DFT results

crystal, space group, method, volume [Å³/atom], expt.
PtS2, "P63mc, no. 186", LDA, 18, PtS2 (P-3m1): volume 18.26 Å³/atom (diffraction)